When orthorhombic perovskite calcium zirconate is calculated with DFT (PBE), the formation enthalpy is -3.31 eV atom⁻¹. Experiment gives CaZrO3 (Pnma) a formation enthalpy of -1776 kJ/mol (powder, 298.15 K, hydrofluoric acid solution calorimetry).
When NbTiSiGe (Pmmn, No. 59) is calculated with PW91 (remark: doubtful: it includes the strain energy of another functional's geometry), the formation enthalpy is -0.40 eV atom⁻¹.
We ran DFT (PBE) on Al4Ru8NbTaTi2 (I4/mmm, No. 139) and found that its formation enthalpy is -0.72 eV atom⁻¹.
When Ta2RuFePb4O12 (I4/mmm, No. 139) is calculated with DFT (PBEsol), the formation enthalpy is -1.75 eV atom⁻¹.
We ran SevenNet-l3i5 (machine-learned potential) on NiCo2Ti2Si4 (P3m1, No. 156) and found that its formation enthalpy is -0.45 eV atom⁻¹.
We ran revPBE on Al2In3P5 (Imm2, No. 44) (remark: doubtful: it includes the strain energy of another functional's geometry) and found that its formation enthalpy is -0.40 eV atom⁻¹.
We ran SevenNet-l3i5 (machine-learned potential) on LuSi2NbO8 (I-4m2) and found that its formation enthalpy is -2.89 eV atom⁻¹.
When Ga2BSb3 (Cc) is calculated with DFT-LDA, the formation enthalpy is 0.10 eV atom⁻¹.
We ran DFT (PBE) on B1 cesium iodide (remark: doubtful: it includes the strain energy of another functional's geometry) and found that its formation enthalpy is -1.65 eV atom⁻¹. When CsI (Pm-3m) is measured, the formation enthalpy is -337 kJ/mol (298 K).
When Cu3NbSe3S (R3m) is calculated with DFT (PBE), the formation enthalpy is -0.55 eV atom⁻¹.
We ran PET-OMat-S (machine-learned potential) on beta-aluminum hydride and found that its formation enthalpy is -0.04 eV atom⁻¹. In the lab, it shows a formation enthalpy of -7.99 kJ/mol (by differential scanning calorimetry).
When Ag3Ca3SbPAs (P-6, No. 174) is calculated with PET-OMAD-S+D3(BJ) (machine-learned potential), the formation enthalpy is -0.80 eV atom⁻¹.
When theta-alumina is calculated with r2SCAN meta-GGA (remark: doubtful: it includes the strain energy of another functional's geometry), the formation enthalpy is -3.35 eV atom⁻¹. Measurements on Al2O3 (corundum, R-3c) find a formation enthalpy of -1675 kJ/mol.
When Ag4BrCl3 (Pm-3m) is calculated with DFT (PBE), the formation enthalpy is -0.43 eV atom⁻¹.
When PdTa2S6 (C2/m, No. 12) is calculated with DFT (PBE) (remark: doubtful: it includes the strain energy of another functional's geometry), the formation enthalpy is -0.87 eV atom⁻¹.
When PtSnSSe3 (Pm, No. 6) is calculated with rev-vdW-DF2, the formation enthalpy is -0.41 eV atom⁻¹.
We ran r²SCAN+rVV10 on Mg3AuAg2Y3 (Amm2, No. 38) (remark: doubtful: it includes the strain energy of another functional's geometry) and found that its formation enthalpy is -0.23 eV atom⁻¹.
We ran PBE+D3 on Ge2N2O (Cmc21, No. 36) (remark: doubtful: it includes the strain energy of another functional's geometry) and found that its formation enthalpy is -0.53 eV atom⁻¹.
When InSc2Y2N5 (R-3m, No. 166) is calculated with MACE-MPA-0+D3(BJ) (machine-learned potential), the formation enthalpy is -1.53 eV atom⁻¹.
We ran r2SCAN meta-GGA on Ru2BiTiO6 (R3, No. 146) and found that its formation enthalpy is -1.59 eV atom⁻¹.
We ran DFT-LDA on NbTi2Hf2N5 (R3m, No. 160) (remark: doubtful: it includes the strain energy of another functional's geometry) and found that its formation enthalpy is -2.23 eV atom⁻¹.
When TaAs (I41md) is calculated with DFT (PBEsol) (remark: doubtful: it includes the strain energy of another functional's geometry), the formation enthalpy is -0.59 eV atom⁻¹.
We ran PBE+D3(BJ) on SnHfS4 (C2/m, No. 12) and found that its formation enthalpy is -1.05 eV atom⁻¹.
When Ga5P2As2Sb (Cm, No. 8) is calculated with DFT (PBEsol), the formation enthalpy is -0.29 eV atom⁻¹.